Compound & Space group & Theory & Remark & Volume [Å3/atom] & experiment \\
\hline
W$_{2}$IrPt & P4/mmm & GGA-PBEsol & - & 15 & - \\
ordered AlAs$_{0.6}$Sb$_{0.4}$ & Cm & PET-OMat-S+D3(BJ) (machine-learned potential) & - & 25 & - \\
La$_{3}$Co$_{2}$Ga$_{3}$ & C2/m & GGA-PBEsol & - & 21 & - \\
ZrSc$_{2}$Ir$_{6}$Co$_{3}$ & C2/m & PET-OMat-S (machine-learned potential) & - & 15 & - \\
Nb$_{3}$VW$_{3}$ & Cm & PET-MAD-S 1.6 (machine-learned potential) & - & 17 & - \\
Ba$_{3}$MoO$_{6}$ & C2/m & GGA-PBEsol & - & 16 & - \\
Y$_{3}$Pt & Pnma & r²SCAN+rVV10 & - & 28 & - \\
Zr$_{8}$Ga$_{4}$B$_{3}$C & R$\bar{3}$m & GGA-PBEsol & - & 17 & - \\
Hf$_{2}$TiNi$_{2}$ & Immm & PET-OMat-S (machine-learned potential) & - & 17 & - \\
Cr$_{2}$WPt & Ama2 & SevenNet-0 (machine-learned potential) & - & 14 & - \\
ordered SnSe$_{0.25}$S$_{0.25}$Te$_{0.5}$ & Pm & LDA & - & 27 & - \\
epsilon-InSe & - & r²SCAN+D3(BJ) & - & 30 & - \\
CaMgW$_{2}$O$_{8}$ & I$\bar{4}$ & M06-SX & - & 12 & - \\
Lu$_{3}$ScC$_{3}$ & Cc & HSE & - & 15 & - \\
ThCr2Si2-type SrCo$_{2}$Si$_{2}$ & - & GGA-PBEsol & - & 16 & - \\
MgCu$_{2}$Zn$_{6}$ & C2/m & GGA-PBEsol & - & 14 & - \\
ordered Mg$_{0.2}$Cd$_{0.4}$Zn$_{0.4}$S & Imm2 & HSE & - & 23 & - \\
MgZrZn$_{2}$ & P4/mmm & MACE-MPA-0 (machine-learned potential) & - & 18 & - \\
AuGaS$_{2}$ & Cc & GGA-PBEsol & - & 21 & - \\
NaBH$_{3}$ & P$\bar{1}$ & r²SCAN+D3(BJ) & - & 9 & - \\
CuBi$_{2}$S$_{4}$ & C2/m & r²SCAN & - & 23 & - \\
NiCuAl & Cmcm & LDA & - & 11 & - \\
CsTl$_{2}$NbSe$_{4}$ & I$\bar{4}$2m & HSE & - & 35 & - \\
Sn3CuAg2 & R-3c & HSE & - & 22 & - \\
BaGa$_{2}$Si$_{2}$ & Cmcm & r²SCAN & - & 23 & - \\
ordered Hf$_{0.5}$Zr$_{2.5}$C$_{2}$N & C2/m & r²SCAN & - & 13 & - \\
La$_{5}$Pt$_{2}$ & C2/c & r²SCAN & - & 31 & - \\
Zr$_{3}$Co & Cmcm & HSE12s & - & 20 & volume 19.83 Å³/atom (diffraction) \\
FeCo$_{3}$Pd$_{3}$ & Imm2 & PET-OMat-S (machine-learned potential) & - & 13 & - \\
GeTeSe & P2$_{1}$/c & rev-vdW-DF2 & - & 30 & - \\
Co$_{8}$FeRu$_{5}$Ni$_{2}$ & I$\bar{4}$2m & r²SCAN & doubtful & 12 & - \\
La$_{5}$Cu$_{4}$Zn & P4/mmm & r²SCAN & - & 25 & - \\